With HSE06+D3, we obtain for AlB2-type ZrB2 a cell parameter a of 3.126 angstrom and a lattice parameter c of 3.483 angstrom. Experimentally, it has a = 3.167, c = 3.531 Å (AlB2-type hexagonal (C32), ceramic, X-ray diffraction). With revPBE+D3, we obtain for Ti3SiC2 (space group P63/mmc) an isotropic modulus of rigidity of 161 GPa, a Young's modulus (isotropic average) of 383 GPa, a ν_iso of 0.190, a stiffness matrix element C11 of 399 GPa, a stiffness matrix element C12 of 93.3 GPa and a stiffness matrix element C13 of 118 GPa. Experiment gives it a shear modulus of 133.6 GPa (298 K, ultrasonic sound velocity), a Young's modulus of 320 GPa (approximate value) and a Poisson's ratio of 0.192. Calculations on permingeatite (Cu3SbSe4) with r²SCAN+rVV10 yield a cell parameter a of 5.637 angstrom and a lattice parameter c of 11.226 angstrom. As measured, it has a = 5.661, c = 11.28 Å. Calculations on type-II clathrate Na3Si17 with BLYP yield a formation energy per atom of 0.0 eV/atom.